{"compound": "Co3Ag2PdSb6", "space_group": "R-3", "method": "hybrid DFT (HSE06)", "formation enthalpy [eV per atom]": 0.0}
{"compound": "FrLiPo", "space_group": "P4/nmm", "system": "(100) slab, 15.4 Å film", "method": "HSE12s+SOC", "computed band gap [eV]": 1.2}
{"compound": "Hf5Ti2C7", "space_group": "C2/m", "system": "N substituting for C (site 2 of 4), 1 in 21", "method": "r2SCAN+SOC", "remark": "doubtful: it includes the strain energy of another functional's geometry", "energy of substitution [eV]": -2.2}
{"compound": "cubic PuAl3", "system": "neutral interstitial Al, 32-atom cell", "method": "hybrid DFT (HSE06)", "remark": "doubtful: the cells may be in different spin or electronic states, so their differences needn't come from the stated change", "density of electronic states g(E) within roughly 0.4 eV on either side of the Fermi level [states/eV per atom]": 0.389, "largest atomic spin magnetic moment [Bohr magnetons]": 4.789}
{"compound": "Y2ScZn", "space_group": "P4mm", "method": "DFT (r2SCAN)", "unit cell dimension a [Å]": 3.467, "unit cell dimension c [Å]": 8.650, "mass per unit volume [g/cm^3]": 4.601, "⟨dNN⟩ [Å]": 3.073, "shortest interatomic distance d_min [Å]": 2.852}
{"compound": "ordered GaAs0.25Sb0.75", "space_group": "Cm", "observed": "GaAs0.25Sb0.75 (alloy, F-43m): band gap 0.68 eV (polycrystal, 300 K, optical)", "method": "GW (G₀W₀@r2SCAN)", "computed widest DOS gap near the Fermi level EF [eV]": 0.669, "computed gap between the highest occupied and lowest unoccupied levels [eV]": 0.669}
{"compound": "VSe5", "space_group": "Cmcm", "system": "sheet, 1 layer", "method": "PBEsol+DMFT", "highest long-lived on-site d-electron moment in the paramagnetic (PM) phase [Bohr magnetons]": 1.247, "maximum instantaneous local moment of a d shell [Bohr magnetons]": 1.984}
{"compound": "Ca5LaN4", "space_group": "C2/m", "system": "(010) surface, 3.6 Å film", "method": "hybrid DFT (HSE06)", "density of electronic states g(E) within roughly 0.2 eV on either side of the Fermi level [states/eV per atom]": 0.219}
{"compound": "Zr2Ir2Al3Ga", "space_group": "Cm", "method": "SevenNet-l3i5 (machine-learned potential)", "G_Hill [GPa]": 19.68, "E_Hill [GPa]": 56.40, "highest phonon frequency at q = 0 for the cell used in the calculation [cm^-1]": 353.6, "excess enthalpy over a mechanical mixture of Cmcm ZrIrGa2 and Cmcm ZrIrAl2 [meV atom⁻¹]": -10.97, "Poisson's ratio νH in the Hill approximation": 0.433, "longitudinal wave velocity of the polycrystalline aggregate [km s⁻¹]": 4.364}
{"compound": "NaSbS2", "system": "(001) film, about 11 Å thick, with Ag for the outermost Na", "method": "HSEsol", "ionization potential [eV]": 5.5}
{"compound": "L12 MnNi3", "observed": "ordered moment 3.18 μB (powder, for Mn, ordered, W = 0.905, neutron diffraction)", "method": "hybrid DFT (HSE06)", "density of electronic states g(E) within roughly 0.2 eV on either side of the Fermi level [states/eV per atom]": 0.252, "spin polarization P close to the Fermi level [%]": -16.09, "largest atomic spin magnetic moment [Bohr magnetons]": 3.839}
{"compound": "Zr2Se3Te", "space_group": "Cm", "system": "sheet, 1 layer", "method": "HSE03", "computed minimum vertical band gap [eV]": 0.470}
{"compound": "YTaN2O", "space_group": "Pnma", "system": "(100) slab, 5.7 Å film", "observed": "bulk YTaN2O (alloy, Pnma): band gap 2.1 eV (diffuse reflectance)", "method": "hybrid DFT (HSE06)", "computed band gap [eV]": 3.2}
{"compound": "Yb2AgAuIn4", "space_group": "Amm2", "method": "AM05", "density of electronic states g(E) within roughly 0.4 eV on either side of the Fermi level [states/eV per atom]": 0.343}
{"compound": "InGaAlSb3", "space_group": "Cm", "system": "neutral Sb vacancy (next to 1 Al, 1 Ga and 2 In), 36-atom cell, from the pure elements", "method": "DFT (PBEsol)", "remark": "doubtful", "E_form [eV]": 2.3}
{"compound": "Ta2Nb5", "space_group": "I4/mmm", "system": "(110) slab, 11.6 Å film", "method": "DFT (PBEsol)", "computed band gap [eV]": 0.0}
{"compound": "K3Ni2F7", "space_group": "I4/mmm", "system": "O incorporated on the F sublattice (site 3 of 3), 1 in 14", "method": "DFT (r2SCAN)", "remark": "not the ground state", "total spin magnetic moment of the cell [Bohr magnetons]": 9, "largest atomic spin magnetic moment [Bohr magnetons]": 1.873}
{"compound": "BeAg2SiSe4", "space_group": "I-4", "method": "HLE17", "median optical transition energy E_med [eV]": 6.003}
{"compound": "Y6ScGaN8", "space_group": "P2/m", "system": "neutral vacancy on the N sublattice (site 1 of 4), 32-atom cell, from the pure elements", "method": "SevenNet-0 (machine-learned potential)", "E_form [eV]": 3.1}
{"compound": "Ba2HfO4", "space_group": "I4/mmm", "system": "(001) surface, 6.7 Å film", "method": "DFT (PBEsol)", "remark": "doubtful: the cell, or its vacuum, may be too small for this result", "computed minimum vertical band gap [eV]": 2.878}
{"compound": "RuSn2", "space_group": "I4/mcm", "system": "Fe incorporated on the Ru sublattice, 25% Fe", "method": "HISS", "density of electronic states g(E) within roughly 0.4 eV on either side of the Fermi level [states/eV per atom]": 0.256, "spin polarization P close to the Fermi level [%]": -12.28, "total spin magnetic moment of the cell [Bohr magnetons]": 3.201, "largest atomic spin magnetic moment [Bohr magnetons]": 2.968}
{"compound": "Ru2Co3Al5", "space_group": "P4/mmm", "system": "neutral Al-on-Co antisite (8-fold site), 40-atom cell", "method": "DFT (r2SCAN)", "remark": "doubtful", "mean radial displacement of the defect's first coordination shell (positive outward) [Å]": 0.124, "maximum host-atom displacement [Å]": 0.124}
{"compound": "LaCuO2", "space_group": "P63/mmc", "method": "r2SCANh", "computed widest DOS gap near the Fermi level EF [eV]": 3.702, "computed gap between the highest occupied and lowest unoccupied levels [eV]": 3.702}
{"compound": "Ba2MnWO6", "space_group": "I4/mmm", "method": "hybrid DFT (HSE06)", "remark": "not the ground state; doubtful", "computed widest DOS gap near the Fermi level EF [eV]": 1.904}
{"compound": "LiLuSe2", "space_group": "R-3m", "method": "hybrid DFT (HSE06)", "computed band gap [eV]": 2.5}
{"compound": "SrCuBiSe3", "space_group": "P21/m", "system": "(010) slab, 8.2 Å film", "method": "HISS+SOC", "ionization potential [eV]": 5.3}
{"compound": "Cd5HgS3Te2Se", "space_group": "Cm", "method": "hybrid DFT (HSE06)", "computed band gap [eV]": 1.2}
{"compound": "Cs2BaI4", "space_group": "C2/m", "system": "neutral vacancy on the Cs sublattice, 28-atom cell", "method": "DFT (LDA)", "remark": "doubtful", "total spin magnetic moment of the cell [Bohr magnetons]": 0.498, "largest atomic spin magnetic moment [Bohr magnetons]": 0.064}
{"compound": "Y2Pt3CuGe4", "space_group": "P-4m2", "method": "mBEEF", "density of electronic states g(E) within roughly 0.4 eV on either side of the Fermi level [states/eV per atom]": 0.406}
{"compound": "Mg3Sc2Au2Zn", "space_group": "P-4m2", "method": "r2SCAN+SOC", "density of electronic states g(E) within roughly 0.4 eV on either side of the Fermi level [states/eV per atom]": 0.451}
{"compound": "Cd4Au4InSn3", "space_group": "P-43m", "method": "MS-PBEl", "formation enthalpy [eV per atom]": -0.3}
{"compound": "Rb2PdF2Cl2", "space_group": "Pmm2", "system": "neutral Cl vacancy, 28-atom cell", "method": "DFT (LDA)", "total spin magnetic moment of the cell [Bohr magnetons]": 1, "largest atomic spin magnetic moment [Bohr magnetons]": 0.733}